Calculations on LiGaTeS (Pna2₁, no. 33) with r²SCAN yield a density of 3.94 g/cm³, an energy above competing phases of 19 meV/atom and a cohesive energy of 3.36 eV/atom. In the lab, K3Bi (P63/mmc) shows a volume of 45.17 Å³/atom (diffraction). Calculations on hexagonal tripotassium bismuthide (P6₃/mmc, no. 194) with r2SCAN+rVV10, at 300 K with vibrations yield a volume at 300 K with vibrations by r2SCAN of 45.22 Å³ per atom.